Relaxed structures from a DFT study of Bi on As's site in AlAs (F-43m)

They can include metastable forms and reference structures, such as a clean host or a free molecule. Learned potentials proposed many of the starting structures, and made any amorphous part.

A periodic cell (Al27As26Bi, charge +2), relaxed in DD-RSH-CAM with forces of up to 0.13 eV/Å left:
54
Lattice="-8.5181 0 8.5181 0 8.5181 8.5181 -8.5181 8.5181 0" pbc="T T T"
Al -2.839 5.68 2.857
Al -5.525 8.398 2.996
As -4.265 4.235 4.25
As -9.914 9.892 4.239
As -7.103 7.056 4.29
Al -2.837 2.874 5.678
Al -11.355 5.687 5.677
Al -5.659 5.679 5.678
Al -0.013 5.676 5.678
Al -8.478 8.518 5.705
Al -2.838 8.506 5.676
Al -5.667 11.348 5.705
As -7.142 4.291 7.06
As -9.947 7.119 7.087
As -4.257 7.088 7.101
As -12.796 9.89 7.118
As -7.084 9.939 7.112
As -9.927 12.75 7.107
Al -5.557 3.08 8.394
Al -0.143 8.4 8.361
Al -8.521 5.724 8.513
Al -2.834 5.677 8.5
Al -5.673 8.512 8.518
Al -8.502 11.35 8.531
Al -2.862 11.348 8.506
Al -5.682 14.188 8.523
Al -11.33 8.518 8.556
As -9.971 4.291 9.892
As -12.746 7.058 9.93
As -7.097 7.102 9.936
Bi -15.608 9.852 9.948
As -9.921 9.939 9.948
As -4.268 9.941 9.926
As -7.094 12.778 9.938
As -9.967 15.571 9.943
As -12.743 12.805 9.983
Al -2.859 8.52 11.318
Al -5.687 11.349 11.345
Al -5.672 5.726 11.361
Al -8.516 8.511 11.358
Al -11.329 11.346 11.366
Al -8.509 14.187 11.35
Al -8.631 3.08 11.477
As -9.933 7.088 12.775
As -7.107 9.941 12.763
As -12.736 9.955 12.816
As -15.568 12.807 12.811
As -9.94 12.789 12.777
As -12.763 15.638 12.785
Al -5.714 8.518 14.17
Al -8.528 11.349 14.169
As -9.976 9.952 15.574
As -12.772 12.789 15.613
As -15.608 15.568 15.579

A periodic cell (Al27As26Bi), relaxed in DD-RSH-CAM with forces of up to 0.11 eV/Å left:
54
Lattice="-8.5181 0 8.5181 0 8.5181 8.5181 -8.5181 8.5181 0" pbc="T T T"
Al -2.839 2.837 0.001
Al -5.679 5.676 0.003
Al -2.84 0.002 2.837
Al -5.674 2.84 2.839
Al -8.513 5.676 2.836
Al -0.088 2.934 2.93
Al -5.579 8.423 2.937
As -4.255 4.262 4.259
As -7.101 7.081 4.28
As -9.957 9.937 4.28
Al -11.354 5.678 5.678
Al -5.679 5.678 5.677
Al -8.513 8.521 5.682
Al -11.355 11.353 5.678
Al -5.678 11.354 5.682
As -7.103 4.284 7.075
As -9.935 7.103 7.098
As -4.256 7.1 7.098
As -12.754 9.937 7.075
As -7.096 9.941 7.1
As -9.936 12.781 7.096
Al -5.585 2.934 8.425
Al -0.093 8.424 8.421
Al -8.513 5.682 8.519
Al -11.351 8.522 8.52
Al -5.675 8.517 8.517
Al -8.517 11.359 8.516
Al -11.354 14.196 8.52
As -9.956 4.285 9.93
As -12.752 7.081 9.933
As -7.096 7.102 9.936
Bi -15.613 9.938 9.937
As -9.933 9.941 9.937
As -4.257 9.941 9.936
As -12.753 12.802 9.943
As -7.096 12.778 9.937
As -9.958 15.598 9.941
Al -11.355 5.679 11.354
Al -5.678 5.683 11.355
Al -8.516 8.517 11.358
Al -11.352 11.354 11.355
As -9.935 7.1 12.776
As -12.753 9.946 12.798
As -7.096 9.942 12.774
As -15.607 12.802 12.798
As -9.934 12.78 12.775
As -12.775 15.62 12.776
Al -11.355 8.519 14.196
Al -5.678 8.521 14.191
Al -8.514 11.354 14.193
Al -17.029 14.197 14.197
As -9.957 9.946 15.594
As -12.775 12.78 15.617
As -15.609 15.599 15.594
